Simulation summary

In the lab, SiO2 (amorphous) shows an electron mass of 0.5 m_e (film, tunnelling effective mass, thermally grown thin oxide, Fowler-Nordheim tunnelling). With LDA, we obtain for silica (P1, triclinic) ((001) plane strained biaxially by -1%) an electron effective mass of 2.90 m_e.
As measured, TiO2 (P42/mnm) has a volume of 10.39 Å³/atom (300 K, diffraction). With rigid-ion Morse (force field), we obtain for titanium dioxide (P3221, trigonal) a mean atomic volume of 19 Å³ per atom.
With PET-OMAD-S (machine-learned potential), we obtain for Nb4Zr2C3 (C2/m) a bulk modulus B of 160 GPa.
Calculations on Ta2NbSi6 (C222) with PET-OMat-S (machine-learned potential) yield a lowest optical phonon frequency at Γ (imaginary shown as negative) of 114.0 cm⁻¹.
Calculations on HfMoS4 (P-6m2, hexagonal) ((0001) plane strained biaxially by -0.5%) with PBE+D3(BJ) yield a perpendicular strain ε_⊥ along the (0001) normal of 0.141 %.
Calculations on Ga3PAsSb (Cm, monoclinic) with HSE06 yield a calculated lowest direct bandgap of 0.926 eV.
With PET-OMAD-S (machine-learned potential), we obtain for GeSb2Se4 (R3m, rhombohedral) (remark: doubtful: it includes the strain energy of another functional's geometry) a relative total energy (I-4m2 phase taken as zero) of -72.81 meV per atom.
Calculations on strontium bromide iodide (P4/nmm, tetragonal) (at a pressure of 1 GPa) with PBE yield a mean atomic volume of 38 Å³ per atom.
Calculations on W3MoN4 (P3m1, trigonal) with PBEsol yield an electronic DOS in a window of about ±0.2 eV centered on the Fermi energy of 0.658 states/eV per atom.
With WC, we obtain for In2GaAl2P5 (Cm) a mean atomic volume of 23 Å³ per atom.
Experiment gives Sn (Fd-3m) a volume of 34.19 Å³/atom (diffraction). With LAK, we obtain for gray tin (tin) a mean atomic volume of 38 Å³ per atom.
Calculations on silver copper sulfide (Pnma, orthorhombic) with PBE yield a m_h* (harmonic average over directions) of 0.509 m_e.
With PET-MAD-S 1.6 (machine-learned potential), we obtain for ScVC2 (R-3m, rhombohedral) ((0001) plane strained biaxially by +0.75%) a mean atomic volume of 11 Å³ per atom.
With PBE+rVV10L, we obtain for AlB2-type LuB2 (P6/mmm) a calculated band gap of 0.0 eV.
Calculations on NbWS2Se2 (P3m1, trigonal) with PBE+D3(BJ) yield a bulk modulus B of 58 GPa.
In the lab, CuInSe2 (I-42d) shows a volume of 24.26 Å³/atom (diffraction). With PET-OMat-S (machine-learned potential), we obtain for chalcopyrite copper indium diselenide a mean atomic volume of 25 Å³ per atom.
Calculations on In3Ga2AlN6 (P3m1, trigonal) with PBE yield a mean atomic volume of 14 Å³ per atom.
With PBE, we obtain for MnCoSb2As2 (Pm, monoclinic) (at a pressure of 16 GPa) an electronic DOS in a window of about ±0.2 eV centered on the Fermi energy of 0.523 states/eV per atom, a spin polarization ratio near the Fermi energy of -58.38 % and a highest spin magnetic moment among all atomic sites of 0.716 Bohr magnetons.
With PBEsol, we obtain for Ge7C5 (R3, rhombohedral) an E_form of 0.5 eV atom⁻¹.
Calculations on a nanosheet of Nb2MoWS8 (-1% in-plane biaxial strain) with PBE yield an energy difference ΔE with respect to the unstrained lattice of 3.050 meV per atom and an avg. in-plane σ_2D (tension > 0) of -1.584 N/m.
Calculations on Mg3ZnO4 (Cmmm) (+2.4% biaxial strain in the (001) plane, other dimensions held) with HSE06+D3(BJ)-ATM yield a calculated lowest direct bandgap of 4.926 eV.
With PET-OMAD-S (machine-learned potential), we obtain for In2AlP3 (P3m1, trigonal) an E_form of -0.3 eV atom⁻¹.
Calculations on La2PbZrO6 (R-3) with PBEsol yield a mean atomic volume of 16 Å³ per atom.
In the lab, LuNi2B2C (I4/mmm) at ambient pressure shows a = 3.462 Å (298 K). With PBE, we obtain for lutetium nickel borocarbide (I4/mmm, tetragonal) (at a pressure of 6 GPa) a length of lattice vector a of 3.437 Å, a lattice parameter c of 10.45 Å, a calculated density of 8.769 g cm⁻³, a mean nearest-neighbor separation of 1.832 Å, a d_min(C–first shell) of 1.483 Å and a distance from C to its farthest first-shell neighbor of 1.483 Å.